KFeO2 (Pbca): calculated and measured properties

Volume. Experiment gives 15.55 Å³/atom (diffraction). Calculations give 16.74 Å³/atom with revPBE, 15.76 Å³/atom with PBE0, 15.2 Å³/atom with HSE06+D3, 15.44 Å³/atom with DFT (r2SCAN), 15.08 Å³/atom with DFT (PBEsol), 16.43 Å³/atom with vdW-DF2, 15.78 Å³/atom with hybrid DFT (HSE06), 15.35 Å³/atom with optB88-vdW, 15.67 Å³/atom with revPBE+D3, 14.16 Å³/atom with DFT (LDA), 16.01 Å³/atom with DFT (PBE), 15.24 Å³/atom with optB86b-vdW, 15.44 Å³/atom with r²SCAN0 and 15.3 Å³/atom with rev-vdW-DF2.

Formation energy. In the lab it is -691 kJ/mol, or -1.79 eV/atom (formation enthalpy, 298 K, thermochemical tables). Calculations give -1.802 eV/atom with r²SCAN+U, -1.679 eV/atom with vdW-DF3-opt2, -1.686 eV/atom with BLYP, -1.807 eV/atom with DFT (r2SCAN), -1.677 eV/atom with DFT (LDA), -1.795 eV/atom with PBE0, -1.53 eV/atom with DFT (PBE), -1.599 eV/atom with BEEF-vdW, with its ensemble's spread, -1.536 eV/atom with DFT (PBEsol), -1.783 eV/atom with hybrid DFT (HSE06), -1.84 eV/atom with HSE06+D3, -1.809 eV/atom with HSEsol, -1.573 eV/atom with PBE+D3 and -1.6 eV/atom with vdW-DF-cx.